Hf2PtSe3Te3 in Cm, #8 by rVV10 => atomic volume 28 A^3/atom
Hf2B3C in Imm2, #44 by MACE-MPA-0 (machine-learned potential) => atomic volume 9 A^3/atom
FePt4Pd in P4/mmm by EAM (force field) => atomic volume 14 A^3/atom
TaNiCu in P-6m2 by PET-OMat-S (machine-learned potential) => atomic volume 13 A^3/atom
LiF2H in R-3m, #166 by PBEsol => atomic volume 8 A^3/atom
Hg3SSe2 in Cc by PBEsol => atomic volume 28 A^3/atom
GaAl3N3P in Pm, #6 by SevenNet-l3i5 (machine-learned potential) => atomic volume 13 A^3/atom
RhAg2Au6 intermetallic in Immm, #71 by r2SCAN => atomic volume 17 A^3/atom
zirconium platinum germanide ZrPtGe in Pnma, #62 by r2SCAN => atomic volume 17 A^3/atom; vs lab value: volume = 16.91 Å³/atom (295 K, diffraction)
RaIrPtSe2O4 in C2 by r2SCAN => atomic volume 19 A^3/atom
ScPb2BiO6 in P21/c by r²SCAN+rVV10 => atomic volume 14 A^3/atom
Ti2CoIn intermetallic in C2/m, #12 by PET-OMat-S (machine-learned potential) => atomic volume 17 A^3/atom
V2Pt3 in I4/mmm by r2SCAN => atomic volume 14 A^3/atom
ordered Hf0.25Ti0.5Zr0.25O2 in I-4, #82 by MACE-MPA-0 (machine-learned potential) => atomic volume 11 A^3/atom
Co2NiPt3Cu8 in C2 by EAM (force field) => atomic volume 12 A^3/atom
Hf3S5Se in Cm by HSE06+D3 => atomic volume 23 A^3/atom
SrH4N2 in I4_1/amd, #141 by optPBE-vdW => atomic volume 12 A^3/atom; vs lab value: volume = 11.58 Å³/atom (diffraction)
Cu2In2TeSeS2 in P1 by HSE06 => atomic volume 24 A^3/atom
Bi2SSeI2 in Pm, #6 by rVV10 => atomic volume 36 A^3/atom
tantalum cobalt iridium germanide Ta4Co3IrGe4 in Pm, #6 by r2SCAN => atomic volume 14 A^3/atom
strontium nickel silicide SrNiSi2 in R-3m, #166 by MACE-MPA-0 (machine-learned potential) => atomic volume 19 A^3/atom
La3Pt2CuIn3 intermetallic in P-62m, #189 by PBEsol => atomic volume 23 A^3/atom
scandium nickel antimonide ScNi2Sb in P6_3/mmc, #194 by r2SCAN => atomic volume 16 A^3/atom
cesium tantalum iodide Cs2TaI6 in Fm-3m, #225 by PBEsol => atomic volume 41 A^3/atom